First-principles data

At the r²SCAN level, hexagonal dicalcium stannide (Ca2Sn) [#189] shows a ρ_calc of 3.40 g/cc, a signed distance to the hull of all other phases (positive above) of 30 meV atom⁻¹ and a cohesive energy (E_coh) of 3.21 eV/atom. Experiment gives Ca2Sn (Pnma) a density of 3.47 g/cm³ (single crystal, 273 K).
At the GGA-PBE level, monoclinic Ho4Ni2InGe4 [#12] shows a volume per atom of 19.8 Å^3/atom. As measured, it has a volume of 19.50 Å³/atom (293 K, diffraction).
According to r²SCAN, rhombohedral AgYS2 [#166] has a volume per atom of 21.4 Å^3/atom.
At the r²SCAN level, tetragonal MnTi4N5 [#129] shows a ρ_calc of 5.53 g/cc, a cohesive energy (E_coh) of 6.25 eV/atom and a total density of states (TDOS) at E_F of 0.35 per eV per atom.
According to GGA-PBE, cubic TiMn2 [#227] has a shear modulus of 62.5 GPa and an E of 170 GPa. Measurements on TiMn2 (P63/mmc) find a Young's modulus of 217 GPa (micro-indentation at room temperature).
At the r2SCAN+rVV10 level, orthorhombic nickel hydrogencyanamide (NiC2N4H2) [#58] shows a magnetic moment per atom of 0.22 μB per atom.
According to r²SCAN, tetragonal Ca3SiO [#139] (spin polarization neglected) has a theoretical band-gap energy of 0.25 eV. Experimentally, Ca3SiO (Pnma) has a band gap of 0.87 eV (powder, diffuse reflectance).
According to GGA-PBE, monoclinic LiGeSiN3 [#9] has a magnetic moment per atom of 0.00 μB per atom.
According to r²SCAN, tetragonal V4MnB2P [#140] has a ρ_calc of 6.13 g/cc, a cohesive energy (E_coh) of 5.54 eV/atom and a total density of states (TDOS) at E_F of 0.438 per eV per atom.
According to r²SCAN, cubic bismuth oxide (Bi2O3) [#227] has a volume per atom of 18.1 Å^3/atom. Experimentally, Bi2O3 (P-421c) has a volume of 16.91 Å³/atom (diffraction).
According to r²SCAN, orthorhombic ZnBeSiO4 [#24] has a volume per atom of 9.6 Å^3/atom.
At the r²SCAN level, rhombohedral K4FeTe3O12 [#160] (remark: the magnetic order is undecided) shows a magnetic moment per atom of 0.20 μB per atom.
According to GGA-PBE, triclinic iron tetrafluoride (FeF4) [#2] has a highest magnetic moment on any atom of 3.73 Bohr magnetons, a μ_0M_s of 0.00 T and an energy advantage of parallel spin alignment over the best alternative arrangement of -64 meV per magnetic atom.
At the r²SCAN level, monoclinic HfW3O8 [#6] (spin polarization neglected) shows a ΔE_f of -2.47 eV/atom.
At the HSE level, orthorhombic FeTcO3 [#33] shows a ΔE_f of -1.54 eV/atom.
According to r²SCAN, TlBa2SbO6 [Fm-3m] has a ΔE_f of -2.11 eV/atom.
At the GGA-PBE level, orthorhombic SnF3 [#74] shows a ρ_calc of 2.69 g/cc, a signed distance to the hull of all other phases (positive above) of 67 meV atom⁻¹ and a cohesive energy (E_coh) of 4.01 eV/atom.
At the HSE level, monoclinic TmO(OH) [#11] (remark: 4f levels left out) shows a theoretical minimum direct band gap of 5.74 eV.
At the HSE level, Ba3In2O6 [I4/mmm] shows a volume per atom of 17.3 Å^3/atom. When it is measured, the volume is 17.29 Å³/atom (diffraction).
According to r2SCAN+U, orthorhombic Fe3F8 [#38] has a ρ_calc of 3.39 g/cc, a signed distance to the hull of all other phases (positive above) of 55 meV atom⁻¹ and a total density of states (TDOS) at E_F of 0.17 per eV per atom.
At the r2SCAN+rVV10 level, orthorhombic Ba2FeAs2 [#72] shows a ΔE_f of -0.99 eV/atom.
At the r²SCAN level, tetragonal LaCo2B2 [#139] shows a volume per atom of 13.2 Å^3/atom.
At the r2SCAN+U (U by linear response) level, rhombohedral CuCrF6 [#148] (element: Cu) shows an E_g (r2SCAN+U, own U, V = 0) of 1.90 eV.
At the r2SCAN+rVV10 level, URu3C [Pm-3m] shows a volume per atom of 14.2 Å^3/atom.